DFT results

monoclinic barium disulfide (BaS2) (space group C2/c) | evGW0 from r2SCAN | evGW0 direct band gap 3.80 eV
Bi4MgTe7 (space group P-3m1) | evGW0 from r2SCAN | evGW0 direct band gap 0.90 eV
rhombohedral ZnGaPS (space group R3m) | evGW0 from r2SCAN | evGW0 direct band gap 3.10 eV
Na3Sr3Bi2P (space group P-62m) | evGW0 from r2SCAN | evGW0 direct band gap 1.61 eV
realgar (tetraarsenic tetrasulfide) (space group P2_1/c) | evGW0 from r2SCAN | evGW0 direct band gap 3.05 eV
cubic SiAs4Se8 (space group F-43m) | evGW0 from r2SCAN | evGW0 direct band gap 1.78 eV
hexagonal KSnSb (space group P6_3mc) | evGW0 from r2SCAN | evGW0 direct band gap 1.03 eV
tetragonal MgBeSi2P4 (space group I-4) | evGW0 from r2SCAN | evGW0 direct band gap 2.32 eV
orthorhombic zinc germanium nitride | evGW0 from r2SCAN | evGW0 direct band gap 3.67 eV; vs lab value: band gap 3.4 eV (beta-NaFeO2-type orthorhombic, powder, UV-vis diffuse reflectance)
rhombohedral AlGeTe (space group R-3m) | evGW0 from r2SCAN | evGW0 direct band gap 1.46 eV
orthorhombic Mg4TiN4 (space group Cmcm) | evGW0 from r2SCAN | evGW0 direct band gap 3.64 eV
cubic Ba2CaTeO6 (space group Fm-3m) | evGW0 from r2SCAN | evGW0 direct band gap 6.32 eV
K2NiF4-type rubidium tetrafluorozincate (space group I4/mmm) | evGW0 from r2SCAN | evGW0 direct band gap 10.51 eV
orthorhombic Mg2SnGeN4 (space group Pmn2_1) | evGW0 from r2SCAN | evGW0 direct band gap 3.28 eV
MgCd3Te4 (space group P-43m) | evGW0 from r2SCAN | evGW0 direct band gap 2.42 eV
orthorhombic ZnAlON (space group Pca2_1) | evGW0 from r2SCAN | evGW0 direct band gap 4.66 eV
SrAl2O4 (space group P21) | evGW0 from r2SCAN | evGW0 direct band gap 7.76 eV; vs lab value: band gap 6.5 eV
hexagonal Sr3(BO3)As (space group P6_3/mmc) | evGW0 from r2SCAN | evGW0 direct band gap 3.77 eV
tetragonal Rb2CdSiSe4 (space group I-42m) | evGW0 from r2SCAN | evGW0 direct band gap 4.24 eV
Li2Ta4O11 (space group R-3c) | evGW0 from r2SCAN | evGW0 direct band gap 5.80 eV
orthorhombic RuGa2 (space group Fddd) | evGW0 from r2SCAN | evGW0 direct band gap 1.39 eV
baddeleyite-type NbON (space group P21/c) | evGW0 from r2SCAN | evGW0 direct band gap 2.70 eV; vs lab value: NbON (P21/c): optical gap 2.1 eV (at an unstated temperature, on a film)
tetragonal Mg3Zr2O7 (space group I4/mmm) | evGW0 from r2SCAN | evGW0 direct band gap 3.31 eV
chalcopyrite BeSnP2 | evGW0 from r2SCAN | evGW0 direct band gap 1.96 eV
ZrO2 (space group Pca21) | evGW0 from r2SCAN | evGW0 direct band gap 6.20 eV; vs lab value: ZrO2 (monoclinic, P21/c): smallest direct gap 5.3 eV (electron energy loss spectroscopy)
rhombohedral GeSb2Se4 (space group R-3m) | evGW0 from r2SCAN | evGW0 direct band gap 0.51 eV
orthorhombic MgCd2Se3 (space group Imm2) | evGW0 from r2SCAN | evGW0 direct band gap 2.73 eV
tetragonal Ag2AlBO4 (space group I-4) | evGW0 from r2SCAN | evGW0 direct band gap 3.57 eV
Ba2S3 (space group I41md) | evGW0 from r2SCAN | evGW0 direct band gap 3.63 eV
monoclinic HgCd2Te3 (space group Cc) | evGW0 from r2SCAN | evGW0 direct band gap 1.10 eV
tetragonal Ba3Sn2 (space group P4_32_12) | evGW0 from r2SCAN | evGW0 direct band gap 0.94 eV
Mg2HgS3 (space group Cc) | evGW0 from r2SCAN | evGW0 direct band gap 3.54 eV